Calculated properties

Formula	Space group	Case	Theory	Remark	Result	expt.
Sc2YAl2N5	R-3m, no. 166	-	DFT (LDA)	-	volume 10 Å³/atom	-
Ge3SiO8	P2	+1.5% uniaxial strain along [100]	HSE06@PBE	-	calculated smallest direct gap 3.880 eV	-
InB2AlN4	P-4m2, no. 115	-	HSEsol	-	calculated band gap 3.1 eV	-
As2Se5	Fdd2, no. 43	-	HSE03	-	calculated smallest direct gap 2.195 eV	-
CrTiN2	P4/mmm	-	DFT-PBE	-	net moment 0.6 μB/atom	-
h-BN	P6_3/mmc, no. 194	-1.5% biaxial strain in the (0001) plane	r2SCAN+rVV10	-	energy relative to the unstrained cell 15.01 meV/atom; mean in-plane stress, positive in tension -18.31 GPa	-
InGaP2	P3m1, no. 156	+2.4% biaxial strain in the (0001) plane, other dimensions held	DFT-r2SCAN	-	calculated band gap 0.8 eV	InGaP2 (phase not stated): band gap = 1.83 eV (p-type)
Zr2MoHfSi4	Pm, no. 6	-	PET-OMat-S (machine-learned potential)	-	bulk modulus 154 GPa	-
AgCrMnO4	Cmcm, no. 63	-	PBE+U	-	largest spin moment on one atom 4.570 μB	-
Mg3ZnO4	P4/mmm, no. 123	-	DFT-r2SCAN	-	volume 9 Å³/atom	-
post-perovskite CaIrO3	-	+1.6% biaxial strain in the (001) plane, other dimensions held	DFT-PBE	-	net moment 0.0 μB/atom	unstrained CaIrO3 (Cmcm): saturation moment per atom = 0.008 μB (polycrystal, 5 K, SQUID magnetometry)
HfZrTi2O8	Pm, no. 6	-	DFT-PBE	doubtful: it includes the strain energy of another functional's geometry	energy of formation -3.2 eV/atom	-